First-principles data

Within PET-OMat-S (machine-learned potential), FeMn2Pt (space group Pmmm) (remark: not the ground state) is found to have an atomic volume of 11.9 Å³/atom.

cubic germanium selenide was studied in PBEsol, where its atomic volume equals 21.5 Å³/atom. When GeSe (Pnma) is measured, the volume is 22.57 Å³/atom (diffraction).

O3-lithium cobalt oxide was studied in PBEsol, where its atomic volume equals 7.9 Å³/atom. Experiment gives LiCoO2 (R-3m) a volume of 8.06 Å³/atom (diffraction).

Within PBEsol, ZnTe (space group F-43m) is found to have an atomic volume of 28.8 Å³/atom. As measured, it has a volume of 28.22 Å³/atom (diffraction).

Within PET-OMat-S (machine-learned potential), NiPd (space group P-6m2) is found to have an atomic volume of 13.3 Å³/atom.

Within LDA, ordered In0.6Ga0.4P0.6As0.4 (space group Imm2) is found to have an atomic volume of 23.6 Å³/atom.

Within SevenNet-l3i5 (machine-learned potential), rutile SnO2 (space group P42/mnm) is found to have an atomic volume of 12.6 Å³/atom. As measured, it has a volume of 11.91 Å³/atom (diffraction).

Within PET-OMat-S (machine-learned potential), ordered CoGe0.25Si0.75 (space group R3) is found to have an atomic volume of 11.3 Å³/atom.

Y3InN4 (space group C2/m) (ordered, space group C2/m, 42% unlike pairs) was studied in PBE, where its atomic volume equals 14.4 Å³/atom.

Within MACE-MPA-0 (machine-learned potential), CoNiCu2 (space group Cmmm) is found to have an atomic volume of 11.5 Å³/atom.

face-centered cubic gold was studied in optB88-vdW, where its atomic volume equals 18.3 Å³/atom. In the lab, it shows a volume of 16.88 Å³/atom (293 K, diffraction).

HfZnO3 (space group R32) (under uniaxial strain of +0.75% in the [0001] direction) was studied in PBEsol, where its atomic volume equals 11.6 Å³/atom.

ordered PbS0.5Se0.5 (space group Pmm2) (under uniaxial strain of +1% in the [010] direction) was studied in WC (remark: doubtful), where its atomic volume equals 27.9 Å³/atom.

beta-lithium aluminide (space group Fd-3m) (under 7.5 GPa) was studied in LDA, where its atomic volume equals 13.7 Å³/atom.

Within PBEsol, ordered CuIn0.5Ga0.5O2 (space group C2/m) (under uniaxial strain of +2% in the [001] direction) is found to have an atomic volume of 12.4 Å³/atom.

Within Tersoff (force field), CSi9 (space group Cm) (under uniaxial strain of -2.4% in the [001] direction) is found to have an atomic volume of 17.3 Å³/atom.